DFT results

As measured, Li2SiO3 (Cmc21) has a volume of 9.84 Å³/atom (diffraction). Within r2SCANh, Li2SiO3 (space group Cmc2_1, #36) is found to have a cell volume per atom of 9.7 Å³/atom.
CrTiO3 (space group P2/m, #10) was studied in r2SCAN+U, where its ΔH_f equals -2.71 eV/atom.
Within hybrid DFT (HSE06), Bi2Ge5S8 (space group Cm, #8) is found to have a computed band gap E_g of 1.40 eV.
LiSmS2 (space group R-3m, #166) was studied in DFT (PBEsol), where its density ρ equals 4.46 g/cm^3.
Mn2TiO6 (space group P1, #1) was studied in r2SCAN+rVV10, where its density ρ equals 4.86 g/cm^3, its energy relative to competing phases equals 40 meV atom⁻¹ and its cohesive energy E_c equals 5.69 eV/atom.
Y2Rh3Ir2B4 (space group Fmmm, #69) was studied in DFT (r2SCAN), where its net magnetization equals 0.00 μ_B/atom.
Within DFT (r2SCAN), Sm2AcV3O12 (space group I4_1/amd, #141) is found to have a ΔH_f of -3.27 eV/atom.
In the lab, CuGaTe2 (I-42d) shows a density of 5.99 g/cm³ (chalcopyrite). Within DFT (PBEsol), chalcopyrite CuGaTe2 is found to have a density ρ of 6.03 g/cm^3.
TlVHBr2 (space group Pmn2_1, #31) was studied in r2SCAN+U+rVV10, where its maximum local magnetic moment equals 1.89 μ_B, its J_s equals 0.00 T and its min(E_non-FM) − E_FM equals -186 meV per magnetic atom.
CsAlTe2 (space group I4/mcm) was studied in DFT (r2SCAN), where its cell volume per atom equals 38.0 Å³/atom.
As measured, SiC (3C, F-43m) has a smallest direct gap of 6.0 eV (298 K). Within DFT (PBE), SiC (space group P-3m1, #164) (non-spin-polarized) is found to have a computed E_g^dir of 2.69 eV.
Within DFT (r2SCAN), Cu(OH)F (space group P21/c) is found to have a density ρ of 4.22 g/cm^3, an energy relative to competing phases of -15 meV atom⁻¹ and a cohesive energy E_c of 3.80 eV/atom.
Within r2SCAN+rVV10, Zr2NiAs2 (space group P6_3/mmc, #194) is found to have a density ρ of 7.48 g/cm^3, an energy relative to competing phases of -31 meV atom⁻¹, a cohesive energy E_c of 5.76 eV/atom and a Fermi-level density of states of 0.16 per eV per atom.
Li2CrSb (space group I4/mmm, #139) was studied in DFT (PBE), where its density ρ equals 4.37 g/cm^3, its cohesive energy E_c equals 2.59 eV/atom and its Fermi-level density of states equals 0.20 per eV per atom.
K2CoO3 (space group Imm2, #44) was studied in r2SCAN+U, where its maximum local magnetic moment equals 2.89 μ_B, its J_s equals 0.00 T and its min(E_non-FM) − E_FM equals -150 meV per magnetic atom.
ReMnB (space group Pnma, #62) (non-spin-polarized) was studied in DFT (PBE), where its density ρ equals 13.58 g/cm^3, its cohesive energy E_c equals 6.28 eV/atom and its Fermi-level density of states equals 0.72 per eV per atom.